Crystal & Symmetry & System & Method & Remark & Result & expt. \\
\hline
rutile lead dioxide & - & - & PBEsol & - & lattice constant a 4.999 Å; lattice constant c 3.416 Å; density 9.307 g/cm³; mean distance to the nearest neighbour 2.174 Å & a = 4.96, c = 3.39 Å (C4 (rutile) type), density 9.38 g/cm³ (given as specific gravity) \\
NbSe$_8$W$_3$ & No. 44 & strained +3% in shear between [001] and [010] & TPSS & doubtful & density of states within about 0.4 eV of the Fermi level 0.262 states/eV per atom & - \\
InO$_7$ScSi$_2$ & No. 5 & - & PBE & - & mean electron mass 0.53 electron masses & - \\
YPb2TaO6 & Amm2 & - & PBE & - & mean electron mass 0.45 electron masses & - \\
Ba$_2$O$_9$SrTi$_3$ & No. 123 & - & LDA & doubtful: it includes the strain energy of another functional's geometry & energy of formation -3.49 eV per atom & - \\
GeHf$_2$O$_8$Ti & No. 115 & same cell size and shape as Hf$_2$ZrTiO$_8$ & PBE & - & mean distance to the nearest neighbour 2.004 Å; mean distance from the Ge site to its 4 nearest neighbours 1.986 Å & - \\
Lu2MnFe3 & P3m1 & - & PBE & - & net moment 0.00 μB per atom & - \\
ordered In$_{1.5}$Ga$_{0.5}$S$_3$ & No. 146 & -3% isotropic strain within the (0001) plane & PBEsol & - & mean electron mass 0.09 electron masses & - \\
HfO$_6$Pb$_2$Zr & No. 225 & - & LDA & - & calculated band gap 2.31 eV & - \\
ordered Ga$_{0.625}$Al$_{0.375}$N & No. 8 & +1.5% axial strain along [001] at fixed cross-section & SevenNet-l3i5 (machine-learned potential) & - & energy relative to the unstrained cell 2.506 meV/atom; uniaxial stress, positive in tension 4.705 GPa & - \\
MnSnO$_3$ (manganese metastannate) & No. 161 & - & PBE & - & largest spin moment on one atom 4.234 μB & - \\
CN$_2$Ti$_3$ & No. 12 & -1% isotropic strain within the (001) plane & PBEsol & - & density of states within about 0.4 eV of the Fermi level 0.341 states/eV per atom; energy relative to the unstrained cell 3.780 meV/atom; mean in-plane stress, positive in tension -6.223 GPa & - \\
MnFePt & Fmm2 & - & RPBE & - & density of states within about 0.4 eV of the Fermi level 1.154 states/eV per atom; largest spin moment on one atom 2.690 μB & - \\
MoSe$_9$W$_2$ & No. 65 & - & PET-MAD-S 1.6 (machine-learned potential) & - & volume 31.5 Å³ per atom & - \\
Br$_2$CdCl$_2$Hg & No. 11 & P21/m-type order, 0% pairs of dissimilar atoms & PBE+D3(BJ) & - & energy of formation -0.92 eV per atom & - \\
Cd$_2$F$_6$Hg & No. 164 & -1.5% isotropic strain within the (0001) plane & HSE06@PBE & - & calculated band gap 3.86 eV & - \\
L12 Pt$_3$Ti & - & - & PBEsol & - & mean Fermi velocity 2.774 10⁵ m/s; Drude plasma energy (mean over directions) 2.610 eV; resistivity times mean free path, ρλ (mean over directions) 32.49 10⁻¹⁶ Ω m² & - \\
Li2SiO3 & Cmc21 & -2.4% biaxial strain in the (100) plane, other dimensions held & HSE06@PBE & - & calculated smallest direct gap 7.989 eV & - \\
ordered Mg$_{0.25}$Cd$_{0.75}$Te & No. 156 & +1% axial strain in the [11$\bar{2}$0] direction & PBE+D3 & - & volume 34.2 Å³ per atom & - \\
PtS$_7$SeSn$_3$ & No. 160 & +0.5% axial strain in the [0001] direction & PBE & - & hole mass (harmonic mean over directions) 0.864 m_e & - \\
HfMoSi$_6$Ta & No. 3 & - & MACE-MPA-0 (machine-learned potential) & - & energy of formation -0.44 eV per atom & - \\
Al$_4$AsGa$_4$N$_7$ & No. 8 & - & PBEsol & - & density of states within about 0.4 eV of the Fermi level 0.043 states/eV per atom & - \\
hcp yttrium & No. 194 & -0.75% axial strain in the [11$\bar{2}$0] direction & r2SCAN+rVV10 & - & volume 33.0 Å³ per atom & unstrained Y (P63/mmc): volume 33.18 Å³/atom (diffraction) \\
Co$_6$Ga$_2$Lu$_3$ & No. 229 & - & PBE & - & largest spin moment on one atom 0.910 μB & - \\
AlGaPSb & No. 160 & - & MACE-MPA-0 (machine-learned potential) & - & volume 24.8 Å³ per atom & - \\
PtRu & No. 187 & external pressure of 2 GPa & rev-vdW-DF2 & - & volume 14.6 Å³ per atom & - \\
MgO$_2$Sn & No. 129 & - & MACE-MPA-0 (machine-learned potential) & doubtful: it includes the strain energy of another functional's geometry & energy of formation -1.94 eV per atom & - \\
InS (indium monosulfide) & - & sheet & PBEsol & doubtful & hole mass (harmonic mean over directions) 5.115 m_e & - \\
Be2Cd2Se3Te & P3m1 & - & PBEsol & - & volume 23.7 Å³ per atom & - \\
W3Mo2Si10 & C2/m & +3% uniaxial strain along [010], other dimensions held & PBEsol & - & density of states within about 0.4 eV of the Fermi level 0.133 states/eV per atom; energy relative to the unstrained cell 15.15 meV/atom; uniaxial stress, positive in tension 11.89 GPa & - \\
Ag$_5$Br$_4$F & No. 139 & external pressure of 3 GPa & GFN1-xTB (tight binding) & - & calculated band gap 1.19 eV & - \\
Mg$_4$O$_8$SiSn & No. 156 & +1.5% axial strain in the [0001] direction & rigid-ion Morse (force field) & - & energy relative to the unstrained cell 1.828 meV/atom; uniaxial stress, positive in tension 3.359 GPa & - \\